Simulation summary

Task: estimate the MACE-MPA-0 (machine-learned potential) result for the indium scandium oxide In3ScO6 (R3, No. 146).
Answer: shear modulus (Hill average) 64.80 GPa, Young's modulus (Hill average) 170.8 GPa, elastic constant C11 265.7 GPa, elastic constant C12 134.2 GPa, elastic constant C13 103.5 GPa and elastic constant C33 210.2 GPa

Task: estimate the PET-MAD-S 1.6 (machine-learned potential) result for Nb (niobium).
Answer: shear modulus (Hill average) 7.86 GPa, Young's modulus (Hill average) 23.02 GPa, elastic constant C11 142.6 GPa, elastic constant C12 88.74 GPa, elastic constant C44 2.27 GPa and Poisson's ratio (Hill average) 0.464
In the lab, it shows a shear modulus of 37.5 GPa (bcc, polycrystal, 298 K, commercial purity), a Young's modulus of 104.9 GPa (bcc, polycrystal, 298 K), a C11 of 246.2 GPa (bcc, 298 K), a C12 of 133 GPa (bcc), a C44 of 28 GPa (bcc, single crystal, ultrasonic) and a Poisson's ratio of 0.38.

Q: What does SevenNet-l3i5 (machine-learned potential) give for SnGe3Si2N8 (Pm, No. 6)?
A: The shear modulus (Hill average) is 68.71 GPa, the Young's modulus (Hill average) is 177.2 GPa, the Poisson's ratio (Hill average) is 0.289, the Vickers hardness (empirical estimate) is 10.38 GPa, the longitudinal speed of sound in a polycrystal is 6.982 km/s and the transverse speed of sound in a polycrystal is 3.802 km/s.

Q: What does revPBE+D3(BJ) give for MgTe (F-43m)?
A: The shear modulus (Hill average) is 10.71 GPa, the Young's modulus (Hill average) is 29.45 GPa, the elastic constant C11 is 47.12 GPa, the elastic constant C12 is 35.19 GPa and the elastic constant C44 is 15.85 GPa.

Task: estimate the DFT-r2SCAN result for AlAs (aluminum arsenide).
Answer: shear modulus (Hill average) 44.95 GPa, Young's modulus (Hill average) 112.6 GPa, energy relative to the wurtzite structure -6.44 meV/atom, Poisson's ratio (Hill average) 0.253 and Vickers hardness (empirical estimate) 6.787 GPa
Experimentally, it has a shear modulus of 42.4 GPa, a Young's modulus of 116 GPa, a Poisson's ratio of 0.27 and a Knoop hardness of 5 GPa.

Q: What does PET-OMat-S (machine-learned potential) give for TiTaRuAl intermetallic (P4mm, No. 99)?
A: The shear modulus (Hill average) is 64.68 GPa, the Young's modulus (Hill average) is 170.3 GPa, the elastic constant C11 is 298.5 GPa, the elastic constant C12 is 82.48 GPa, the elastic constant C13 is 129.6 GPa and the elastic constant C33 is 159.7 GPa.

Task: estimate the DFT (LDA) result for InSb (indium antimonide).
Answer: shear modulus (Hill average) 22.57 GPa, Young's modulus (Hill average) 58.28 GPa, elastic constant C11 66.59 GPa, elastic constant C12 36.45 GPa, elastic constant C44 29.59 GPa and Poisson's ratio (Hill average) 0.291
Experimentally, it has a shear modulus of 24.2 GPa (zincblende, isotropic polycrystal average), a Young's modulus of 61.9 GPa (zincblende, isotropic polycrystal average), a C11 of 67.2 GPa (zincblende, 298 K), a C12 of 36.7 GPa (zincblende, 298 K), a C44 of 30.2 GPa (single crystal, 300 K) and a Poisson's ratio of 0.298 (isotropic average of measured elastic constants).

Task: estimate the MACE-MPA-0 (machine-learned potential) result for rock-salt CrN (Fm-3m) (remark: not the ground state).
Answer: shear modulus (Hill average) 37.51 GPa, Young's modulus (Hill average) 103.6 GPa, elastic constant C11 319.9 GPa, elastic constant C12 58.05 GPa, elastic constant C44 10.38 GPa and Poisson's ratio (Hill average) 0.381
Experimentally, it has a Young's modulus of 400 GPa (B1-NaCl). Experimentally, CrN (Fm-3m) has a C11 of 540 GPa (film, X-ray diffraction strain analysis of a polycrystalline coating) and a Poisson's ratio of 0.22 (film).

Q: What does MACE-MPA-0 (machine-learned potential) give for the titanium chromium aluminum carbide TiCrAlC (P-3m1, No. 164) (P3m1 order with 17% unlike pairs)?
A: The shear modulus (Hill average) is 99.53 GPa, the Young's modulus (Hill average) is 245.1 GPa, the highest zone-centre vibration of the computed cell is 611.3 cm⁻¹, the energy relative to the P63mc order is 34.57 meV/atom, the Poisson's ratio (Hill average) is 0.231 and the longitudinal speed of sound in a polycrystal is 7.824 km/s.

Task: estimate the DFT-PBE result for ordered Sc0.5Ga0.5N (R-3m, No. 166).
Answer: shear modulus (Hill average) 90.52 GPa, Young's modulus (Hill average) 236.1 GPa, elastic constant C11 396.3 GPa, elastic constant C12 127.2 GPa and elastic constant C13 89.93 GPa

Task: estimate the SevenNet-l3i5 (machine-learned potential) result for CoAg intermetallic (P-6m2, No. 187).
Answer: shear modulus (Hill average) 44.28 GPa, Young's modulus (Hill average) 119.8 GPa, elastic constant C11 225.3 GPa, elastic constant C12 144.0 GPa, elastic constant C13 71.08 GPa and elastic constant C33 213.9 GPa

Q: What does DFT-PBEsol give for Ni3O4 spinel?
A: The shear modulus (Hill average) is 59.34 GPa, the Young's modulus (Hill average) is 163.7 GPa, the elastic constant C11 is 292.1 GPa, the elastic constant C12 is 193.2 GPa and the elastic constant C44 is 67.05 GPa.